Calculated properties

[SCAN] La2S3 (Pnma): unit-cell edge length a = 7.612 Å, b = 4.154 Å, lattice parameter c = 15.909 Å; vs experimental value: a = 7.66, b = 4.22, c = 15.95 Å (diffraction, on the paper's own axes)
[LDA] ErPdSb (No. 216): unit-cell edge length a = 6.401 Å; vs experimental value: a = 6.472 Å (single crystal, single-crystal X-ray diffraction)
[r2SCANh] B19 TiPd (No. 51): unit-cell edge length a = 4.505 Å, b = 2.829 Å, lattice parameter c = 4.857 Å; vs experimental value: a = 4.56 Å (powder, X-ray diffraction, on the paper's own axes)
[revPBE+D3] cubic silver phosphate: unit-cell edge length a = 6.038 Å; vs experimental value: a = 6.01 Å (H2_1, diffraction)
[r2SCAN-L] CdI2-type vanadium(II) chloride: unit-cell edge length a = 3.561 Å, lattice parameter c = 6.004 Å; vs experimental value: a = 3.601, c = 5.835 Å (CdI2 type)
[r2SCAN] orthorhombic LuFeO₃ (No. 62): unit-cell edge length a = 5.552 Å, b = 7.560 Å, lattice parameter c = 5.187 Å; vs experimental value: a = 5.215, b = 5.554, c = 7.564 Å (orthorhombic perovskite, Pbnm setting, powder XRD, on the paper's own axes)
[BEEF-vdW] CaPtO3 (Cmcm): unit-cell edge length a = 3.193 Å, b = 10.047 Å, lattice parameter c = 7.462 Å; vs experimental value: a = 3.126, b = 9.92, c = 7.351 Å (on the paper's own axes)
[BEEF-vdW] Tl₂Hg₃Te₄ (No. 15): unit-cell edge length a = 13.508 Å, b = 7.515 Å, lattice parameter c = 14.922 Å, angle between the a and c axes = 117.37 °
[SCAN] rock-salt lithium bromide: unit-cell edge length a = 5.465 Å; vs experimental value: a = 5.501 Å (298 K)
[MS2] monoclinic Sr₂CaWO₆: unit-cell edge length a = 5.752 Å, b = 5.879 Å, lattice parameter c = 10.015 Å, angle between the a and c axes = 125.22 °; vs experimental value: a = 5.77, b = 5.854 Å (powder X-ray diffraction, on the paper's own axes)
[OFR2] zinc bromide (No. 142): unit-cell edge length a = 11.319 Å, lattice parameter c = 21.612 Å; vs experimental value: a = 11.389, c = 21.773 Å (diffraction)
[BLYP] calcite-type iron borate: unit-cell edge length a = 4.695 Å, lattice parameter c = 14.853 Å; vs experimental value: a = 4.626, c = 14.496 Å (calcite structure)
[BEEF-vdW] scandium chloride (No. 148): unit-cell edge length a = 6.491 Å, lattice parameter c = 18.529 Å; vs experimental value: a = 6.384, c = 17.78 Å (BiI3 type)
[HSEsol] Ba2GdNbO6 (I4/m): unit-cell edge length a = 5.927 Å, lattice parameter c = 8.481 Å; vs experimental value: a = 5.994, c = 8.511 Å (tetragonal)
[revTPSS] BIBO (bismuth triborate): unit-cell edge length a = 6.951 Å, b = 5.360 Å, lattice parameter c = 6.613 Å, angle between the a and c axes = 105.26 °; vs experimental value: a = 7.12, b = 4.995, c = 6.508 Å (four-circle X-ray diffraction, on the paper's own axes)
[HSE06] CsTbCdSe3 (Cmcm): unit-cell edge length a = 4.298 Å, b = 16.210 Å, lattice parameter c = 11.194 Å; vs experimental value: a = 4.261, b = 15.832, c = 11.11 Å (153 K, diffraction, on the paper's own axes)